At the HISS level, Ta_Nb in NbW2Mo (space group Fm-3m, No. 225) (Ta doping level: 6.25%) shows a DOS within ~0.4 eV of EF of 0.373 states/eV per atom.
According to HSE06, the (001) surface of MgAgF4 (space group P21/c) (5.4 Å film) has a theoretical bandgap energy of 0.00 eV.
At the HISS+SOC level, Y2Fe3RuAs2P2 (space group C2, No. 5) shows a theoretical bandgap energy of 0.00 eV.
At the r²SCAN level, V_P× in Ag3PSe4 (space group P-43n, No. 218) (simulation box of 32 atoms) (remark: doubtful: the cell's symmetry or starting geometry may have kept it from a lower structure) shows a mean outward NN displacement Δr around the defect of -0.101 Å and a largest atomic shift in the host crystal of 0.257 Å.
At the r²SCAN level, Rb2InBiBrCl5 (space group P1, No. 1) shows a volume of 35.7 Å3/atom.
According to vdW-DF-cx, Sr2Ir2GaGe (space group P4mm, No. 99) has a volume of 22.5 Å3/atom.
According to PBEsol, CoGaGe (space group P4/nmm, No. 129) has an E_form of -0.27 eV atom⁻¹.
According to optB88-vdW, TiNb3CN3(11-20) surface (space group R3m, No. 160) (7.7 Å thick) has a DOS within ~0.2 eV of EF of 0.414 states/eV per atom.
According to PBEsol, a slab model of the (010) surface of K2N2Cl (slab thickness of about 8 Å, surface indexed in the ordered cell) has an a-axis length of 7.436 Å, a b lattice parameter of 7.965 Å, a mean nearest-neighbor separation of 2.159 Å and a thickness d from the bottommost to the topmost atom of 6.428 Å.
According to PBEsol, ZrCo4Ge6(001) surface (space group I-42m, No. 121) (8.5 Å thick) has a DOS within ~0.2 eV of EF of 0.533 states/eV per atom.
At the HSE06+D3 level, ε-indium(II) selenide (space group P-6m2, No. 187) shows an a-axis length of 4.029 Å and a unit-cell edge length c of 17.12 Å. Measurements on it find a = 4.005, c = 16.64 Å (X-ray diffraction).
According to r²SCAN, Ca substituting for Mg (site 2 of 2) in MgSe (space group Pmmn) (1 in 24) has a theoretical largest Eg near the Fermi energy of 3.250 eV and a theoretical electronic gap between occupied and empty levels of 3.250 eV. When undoped MgSe (zinc blende, F-43m) is measured, the band gap is 4.05 eV (300 K).